Computed values

We ran LAK on Li2PtO3 (space group C2/m) (+2.25% uniaxial strain along [100], other dimensions held) and found that its calculated lowest direct band-gap energy E_dir is 2.521 eV. In experiments on unstrained Li2PtO3 (C2/m), the band gap is 2.3 eV (UV-visible reflectance).
When tetragonal Sc₃RhZn₂ (space group P4/mmm) (with the lattice vectors of Y₃RhZn₂) is calculated with DFT (PBEsol) (remark: without LO-TO splitting), the highest optical phonon frequency at Γ is 215 cm^-1.
When Ge2N2O (space group Cmc21) (+3% uniaxial strain along [010]) is calculated with DFT-LDA, the calculated energy gap is 2.8 eV.
We ran r2SCAN0 on trigonal MgCo₃Mn₆O₁₆ (space group P3m1) (remark: not the ground state) and found that its net spin moment is 1.0 μB per atom.
We ran SevenNet-l3i5 (machine-learned potential) on orthorhombic LaCoNiGa₅ (space group Imm2) and found that its atomic volume is 17 Å^3/atom.
When monoclinic Mg₂AgZn₂Hg (space group C2/m) ((001) biaxial strain, ε = +2.25%) is calculated with DFT (PBEsol), the unit cell dimension a is 9.410 Å, the cell length b is 5.284 Å, the lattice parameter c is 5.496 Å, the density ρ is 7.314 g/cc, the average nearest-neighbour interatomic distance is 2.817 Å and the smallest first-neighbour distance of magnesium is 3.113 Å.
We ran PET-MAD-S 1.6 (machine-learned potential) on WSiC2 (space group R3m) and found that its lowest zone-center optical phonon frequency (negative if imaginary) is 174.6 cm^-1.
We ran DFT-LDA on cubic ZrCoAs (space group F4̄3m) ((001) biaxial strain, ε = +2.4%) and found that its elastic strain energy is 18.45 meV per atom and its average in-plane stress (σxx + σyy)/2 (tensile > 0) is 7.700 GPa.
When cubic Ta₂WCo (space group Fm3̄m) (with the lattice vectors of Ta₂WRu) is calculated with DFT (PBEsol), the net spin moment is 0.3 μB per atom.
When tetragonal AuGaTe₂ (space group I4̄2d) (+1.2% strain applied along the [110] axis) is calculated with DFT (PBEsol), the atomic volume is 30 Å^3/atom.
When orthorhombic Ti₈PbGe₃ (space group Imm2) (pressurized to 5 GPa) is calculated with r2SCAN meta-GGA, the atomic volume is 16 Å^3/atom.
We ran DFT (PBEsol) on cooperite (platinous sulfide) and found that its elastic stiffness coefficient c44 is 28.55 GPa, its Poisson's ratio νH in the Hill approximation is 0.395, its longitudinal sound speed in the polycrystalline material is 4.344 km s⁻¹, its transverse acoustic velocity vT in polycrystalline form is 1.812 km s⁻¹ and its Debye temperature (elastic) is 231.6 K.
When CaRu2P2 (space group I4/mmm) is calculated with DFT (PBEsol), the density of states within about 0.4 eV of the Fermi energy is 0.322 states/eV per atom, the shear modulus (VRH average) is 91.47 GPa, the VRH Young's modulus is 220.6 GPa, the elastic stiffness coefficient c11 is 312.8 GPa, the elastic stiffness coefficient c12 is 117.8 GPa and the elastic stiffness coefficient c13 is 57.93 GPa.
We ran DFT (PBEsol) on tetragonal MgTlSb (space group P4/nmm) (remark: doubtful) and found that its low-frequency dielectric constant is 42.
When MgAgAlTe3 (space group Cm) is calculated with r2SCAN meta-GGA, the calculated energy gap is 1.2 eV.
We ran MS1 on alpha-titanium (space group P6₃/mmc) ((101̄0) biaxial strain, ε = +1.5%) and found that its density of states within about 0.2 eV of the Fermi energy is 0.993 states/eV per atom, its ⟨vF⟩ is 2.996 10⁵ m/s, its direction-averaged Drude plasma frequency is 3.816 eV, its directionally averaged resistivity–mean free path product is 12.01 10⁻¹⁶ Ω m², its elastic strain energy is 3.759 meV per atom and its average in-plane stress (σxx + σyy)/2 (tensile > 0) is 2.857 GPa. Experiment gives unstrained Ti (P63/mmc) a plasma energy of 2.52 eV (Drude fit by eye to infrared optical constants).
We ran r2SCAN meta-GGA on monoclinic lead niobate (PbNb₂O₆) (space group C2/m) ((001) biaxial strain, ε = -3%) and found that its elastic strain energy is 16.16 meV per atom and its average in-plane stress (σxx + σyy)/2 (tensile > 0) is -5.769 GPa.
When cubic Ba₂ScAsO₆ (space group Fm3̄m) is calculated with r2SCAN meta-GGA (remark: doubtful: two programs disagree under PBEsol), the Tr(κL)/3 at 300 K is 10.07 W/(m·K) and the directionally averaged lattice thermal conductivity at 300 K without isotope scattering is 10.12 W/(m·K).
When cubic RhSbSe (space group P2₁3) (pressurized to 10 GPa) is calculated with HSE12s, the lowest zone-center optical phonon frequency (negative if imaginary) is 111.3 cm^-1.
We ran DFT (PBEsol) on hexagonal LaPtSn (space group P6̄m2) and found that its density of states within about 0.2 eV of the Fermi energy is 0.506 states/eV per atom and its ⟨vF⟩ is 4.465 10⁵ m/s.
We ran MS-B86bl on LaTi2PdIr (space group I4mm) and found that its density of states within about 0.2 eV of the Fermi energy is 0.772 states/eV per atom.
We ran DFT-LDA on cubic Hf₂PdAu (space group Fm3̄m) and found that its density of states within about 0.2 eV of the Fermi energy is 0.985 states/eV per atom and its ⟨vF⟩ is 4.393 10⁵ m/s.
We ran DFT-LDA on ZnCuP (space group P-62m) and found that its calculated energy gap is 0.0 eV.
When KBO2 (space group I-42d) is calculated with DFT (PBEsol), the low-frequency dielectric constant is 11.